Simulation summary

CaCd2As2 [P-3m1, No. 164], using the CaCd2Sb2 cell parameters / PBEsol0 / computed band gap: 0.85 eV
Na2CdSnSe4 [C2/m, No. 12], -2.25% (010) biaxial strain / DFT-PBEsol / computed band gap: 0.26 eV
Rb2PbO3 [Cmc2_1, No. 36], -3% (001) biaxial strain / DFT-PBE / computed band gap: 1.33 eV
t-ZrO2, [001]–[100] shear strain: +3% / HSE06@PBE / computed band gap: 6.07 eV [experimental value: unstrained ZrO2 (tetragonal, P42/nmc): band gap 5.8 eV]
WMoSe4 [P-6m2, No. 187], at 4.5 GPa / GW (G0W0@PBE) / computed band gap: 0.94 eV [experimental value: Mo0.5W0.5Se2 (monolayer, P63/mmc): optical gap 1.57 eV (monolayer, 300 K, photoluminescence)]
NiAs-type MgSe / rSCAN / computed band gap: 3.06 eV [experimental value: MgSe (zinc blende, F-43m): band gap 4.05 eV (300 K)]
La3Ag [P6_3/mmc, No. 194] / DFT (r2SCAN) / computed band gap: 0.00 eV
half-Heusler TiCoAs, [001]–[110] shear strain: +3% / GW (G0W0@PBE) / computed band gap: 1.62 eV